At the r²SCAN level, CaIr2Si2 (I4/mmm) shows a V/N of 16.7 Å3/atom.

At the r²SCAN level, ordered Cd0.5Zn0.5Se2C2N2 (I-4) (remark: without LO-TO splitting) shows a highest-frequency Γ mode without LO–TO splitting of 2212 cm-1.

At the PBE level, GaAlTeO6 (P312) shows a formation energy per atom of -1.68 eV/atom.

According to r²SCAN+rVV10, YOI (P4/nmm) has a m_h* along the heaviest direction of 2.90 m_0, a splitting between the top two valence bands at the VBM of 0.31 eV, a closest approach in energy of the next band to the lowest conduction band in the vicinity of the CBM of 0.00 eV, a minimum splitting between the top two valence bands near the VBM of 0.00 eV, an absolute CBM offset between spin channels of 0.00 eV and a splitting between the spin-up and spin-down valence band maxima of 0.00 eV.

At the r²SCAN level, CsBi2ClF6 (P-3m1) shows a high-frequency dielectric constant ε_∞ of 3.26.

According to r²SCAN, LiTiON (Pmmn) has a closest approach in energy of the next band to the lowest conduction band in the vicinity of the CBM of 2.21 eV, a minimum splitting between the top two valence bands near the VBM of 0.95 eV and an averaged effective mass of the heavier carrier type (electron or hole) of 0.39 m_0.

According to HSE06, BaPoF6 (R-3) has a calculated minimum direct band gap of 5.97 eV.

At the r²SCAN+rVV10 level, Bi4O7 (Pnma) shows a magnetic moment per atom of 0.00 μB/atom.

According to r²SCAN+rVV10, LuTaC (R3m) has a magnetic moment per atom of 0.00 μB/atom.

According to linear response in PBEsol, Ba2Cu2Ga (P-3m1) has an electron-phonon interaction constant λ of 0.70.

At the r²SCAN level, NbNiP2 (P63/mmc) shows a V/N of 14.5 Å3/atom. As measured, NbNiP2 (Pnma) has a volume of 13.78 Å³/atom (diffraction).

At the r²SCAN level, PaTaTc2 (Fm-3m) shows a magnetic moment per atom of 0.00 μB/atom.